{"formula": "NaMg7C12", "sg": "C2/m", "case": "near configuration", "xc": "DFT (LDA)", "remark": "doubtful: the cells may be in different spin or electronic states, so their differences needn't come from the stated change", "computed largest gap near EF [eV]": 1.619}
{"formula": "MgCd3SeTe3", "sg": "Amm2", "case": "S_{Se}, 1/4 substitution", "xc": "AM05", "computed largest gap near EF [eV]": 0.780, "computed energy separation between the highest filled and lowest empty states [eV]": 0.780}
{"formula": "MgTa2N4", "sg": "Cmcm", "xc": "r²SCAN+D3(BJ)", "computed largest gap near EF [eV]": 0.747, "computed energy separation between the highest filled and lowest empty states [eV]": 0.747}
{"formula": "Ga7Te10", "sg": "R32", "case": "Bi_{Te} (site 3 of 5), 1/20 substitution", "xc": "DFT-PBEsol", "computed largest gap near EF [eV]": 0.919, "computed energy separation between the highest filled and lowest empty states [eV]": 0.000}
{"formula": "OsClBr3", "sg": "Cc", "case": "neutral Cl_{Br} (site 2 of 3), supercell of 30 atoms", "xc": "DFT-HSE06", "computed largest gap near EF [eV]": 0.926, "computed energy separation between the highest filled and lowest empty states [eV]": 0.926, "total spin moment per cell [Bohr magnetons]": 12, "maximum local spin moment [Bohr magnetons]": 1.516}
{"formula": "AgCNS", "sg": "Pnnm", "case": "Se_{N}, 25% Se substitution", "experiment": "AgCNS (C2/c): band gap 3.4 eV (powder, nanostructure, diffuse reflectance)", "xc": "DFT-HSE06", "computed largest gap near EF [eV]": 1.242, "computed energy separation between the highest filled and lowest empty states [eV]": 1.242, "total spin moment per cell [Bohr magnetons]": 1, "maximum local spin moment [Bohr magnetons]": 0.381}
{"formula": "Ca2SnGeTe4", "sg": "P2/m", "xc": "DFT-HSE06", "computed largest gap near EF [eV]": 1.615, "computed energy separation between the highest filled and lowest empty states [eV]": 1.615}
{"formula": "Sr2LaSbO6", "sg": "P2_1/c", "case": "neutral La_{Sr}, supercell of 40 atoms", "xc": "r²SCAN+rVV10", "computed largest gap near EF [eV]": 3.529, "computed energy separation between the highest filled and lowest empty states [eV]": 0.000}
{"formula": "Cu4Ga3AlO8", "sg": "P2/m", "case": "Ag_{Cu} (site 1 of 2), 1/8 substitution", "xc": "DFT-HSE06", "computed largest gap near EF [eV]": 2.548, "computed energy separation between the highest filled and lowest empty states [eV]": 2.548}
{"formula": "MgCd4S3Se2", "sg": "Cm", "xc": "DFT-HSE06", "computed largest gap near EF [eV]": 2.112, "computed energy separation between the highest filled and lowest empty states [eV]": 2.112}
{"formula": "BaSn2O3", "sg": "Pnna", "xc": "DFT-PBEsol", "computed largest gap near EF [eV]": 0.862, "computed energy separation between the highest filled and lowest empty states [eV]": 0.862}
{"formula": "Sc2In3AlN6", "sg": "Cm", "case": "neutral Al_{Sc} (site 1 of 2), supercell of 24 atoms", "xc": "DFT-HSE06", "computed largest gap near EF [eV]": 2.357, "computed energy separation between the highest filled and lowest empty states [eV]": 2.357}
{"formula": "SrTe2", "sg": "I4/mcm", "xc": "vdW-DF3-opt1", "computed largest gap near EF [eV]": 0.272, "computed energy separation between the highest filled and lowest empty states [eV]": 0.272}
{"formula": "gamma-Ni2SiO4", "case": "Cl_{O}, 1/16 substitution", "xc": "optB86b-vdW", "computed largest gap near EF [eV]": 0.608, "computed energy separation between the highest filled and lowest empty states [eV]": 0.000}
{"formula": "Ca2PtO4", "sg": "Cmmm", "xc": "r²SCAN+D3(BJ)", "computed largest gap near EF [eV]": 1.723, "computed energy separation between the highest filled and lowest empty states [eV]": 1.723}
{"formula": "orthorhombic BeSiN2", "sg": "Pna21", "case": "Au substituting for Be, 1 in 8", "xc": "GW (G0W0 from r²SCAN)", "computed largest gap near EF [eV]": 3.627, "computed energy separation between the highest filled and lowest empty states [eV]": 1.708}
{"formula": "K2IrF6", "sg": "P-3m1", "xc": "r²SCAN+D3(BJ)", "computed largest gap near EF [eV]": 2.484, "computed energy separation between the highest filled and lowest empty states [eV]": 0.399}
{"formula": "SrAlSiN3", "sg": "P2_1", "case": "S_{N} (next to 1 Al and 2 Si), 1/24 substitution", "xc": "DFT-r2SCAN", "computed largest gap near EF [eV]": 3.581, "computed energy separation between the highest filled and lowest empty states [eV]": 0.000}
{"formula": "Ta2O5", "sg": "Pmmn", "case": "As_{O} (site 1 of 3), 2.5% As substitution", "experiment": "undoped Ta2O5 (Amm2): band gap 4.0 eV (powder, diffuse reflectance)", "xc": "HISS", "computed largest gap near EF [eV]": 2.213, "computed energy separation between the highest filled and lowest empty states [eV]": 2.213, "total spin moment per cell [Bohr magnetons]": 1, "maximum local spin moment [Bohr magnetons]": 0.467}
{"formula": "InGaB2N4", "sg": "I-42m", "case": "neutral Ga_{B}, supercell of 72 atoms", "xc": "DFT-r2SCAN", "remark": "doubtful: the cell isn't fully relaxed", "computed largest gap near EF [eV]": 2.314, "computed energy separation between the highest filled and lowest empty states [eV]": 2.314}
{"formula": "FrNa2P", "sg": "Pmmn", "case": "neutral v_{Fr}, supercell of 32 atoms", "xc": "DFT-HSE06", "computed largest gap near EF [eV]": 0.458, "computed energy separation between the highest filled and lowest empty states [eV]": 0.056, "total spin moment per cell [Bohr magnetons]": 1, "maximum local spin moment [Bohr magnetons]": 0.098}
{"formula": "PtN2", "sg": "Pa-3", "case": "Cr substituting for Pt, 1 in 8", "xc": "MN15", "remark": "doubtful: the moment doesn't fit the electron count, so bands are partly filled on this k-mesh", "computed largest gap near EF [eV]": 2.290, "computed energy separation between the highest filled and lowest empty states [eV]": 0.000, "total spin moment per cell [Bohr magnetons]": 3.25, "maximum local spin moment [Bohr magnetons]": 3.092}
{"formula": "AgTl2AsSe4", "sg": "P1", "case": "neutral H interstitial, 32-atom cell", "xc": "WC", "computed largest gap near EF [eV]": 0.489, "computed energy separation between the highest filled and lowest empty states [eV]": 0.000}
{"formula": "monoclinic Ba2BiTaO6", "experiment": "Ba2BiTaO6 (R-3): band gap 3.2 eV (film, 40 nm, optical absorption)", "xc": "DFT-PBEsol", "computed largest gap near EF [eV]": 2.366, "computed energy separation between the highest filled and lowest empty states [eV]": 2.366}